Simulation summary

| compound | space group | system | method | remark | calculated band gap [eV] | observed |
|---|---|---|---|---|---|---|
| Mg3Zn3S2Te3Se | Cm | - | HSE06 | - | 2.4 | - |
| tetragonal HfPbSi2O8 | I-4m2, No. 119 | - | r2SCAN0+SOC | - | 4.4 | - |
| hexagonal HfZr2RuN4 | P-6m2, No. 187 | - | HSE06 | - | 0.0 | - |
| Ca3In2Sn | Cmmm | - | rev-vdW-DF2 | - | 0.0 | - |
| tetragonal TiAu2Cu | P4/mmm, No. 123 | - | AM05 | - | 0.0 | - |
| rhombohedral La2ZnTiO6 (lanthanum zinc titanate) | R-3, No. 148 | - | B1WC | - | 4.7 | La2ZnTiO6 (P21/c): band gap = 3.9 eV (powder, diffuse reflectance) |
| orthorhombic Al4TiGeO10 | Amm2, No. 38 | - | LDA | - | 3.2 | - |
| zircon scandium vanadate | - | - | LDA | - | 2.6 | optical gap = 3.49 eV (77 K, lowest band of the luminescence excitation spectrum) |
| monoclinic MgHgSe2 | C2/m, No. 12 | - | evGW@r2SCAN | - | 2.2 | - |
| rhombohedral Ag5Pd | R32, No. 155 | on the lattice of Ag5In | HSE03 | - | 0.0 | - |
| GaAl3P2As2 | Pmm2 | - | HSE06 | - | 2.1 | - |
| monoclinic TaAs2 (tantalum diarsenide) | C2/m, No. 12 | - | revPBE0 | doubtful | 0.5 | - |